Simulation summary

Calculations on a (1 1 0)-oriented In2 S1 Se1 surface (Pmn21) with r²SCAN+rVV10 yield an ionization energy of 5.59 eV.

With r²SCAN+rVV10, we obtain for a (0001)-oriented 2H-GaS surface an ionization energy of 6.18 eV. Measurements on GaS (P63/mmc) find an ionisation energy of 6.5 eV (ultraviolet photoemission in ultrahigh vacuum).

Calculations on a (0001)-oriented Mg4 O9 Sb2 surface (P-3c1) with r²SCAN yield an ionization energy of 6.14 eV.

With r²SCAN+rVV10, we obtain for a (1 0 0)-oriented Mo1 S2 Se2 W1 surface (Pmma) an ionization energy of 5.42 eV.

Calculations on the (0001) surface of NaNiAsO4 (R-3) with r²SCAN+U+rVV10 yield an ionization energy of 6.16 eV.

Calculations on the (001) surface of KLiSiAs2 (Fddd) with r²SCAN yield an ionization energy of 2.24 eV.

With r²SCAN+rVV10, we obtain for a (0001)-oriented Cl1 La1 O12 Sb4 Tl2 surface (R-3) an ionization energy of 6.53 eV.

With r²SCAN+rVV10, we obtain for a (0 1 0)-oriented Be2 Hg1 Te3 surface (Pmn21) an ionization energy of 4.88 eV.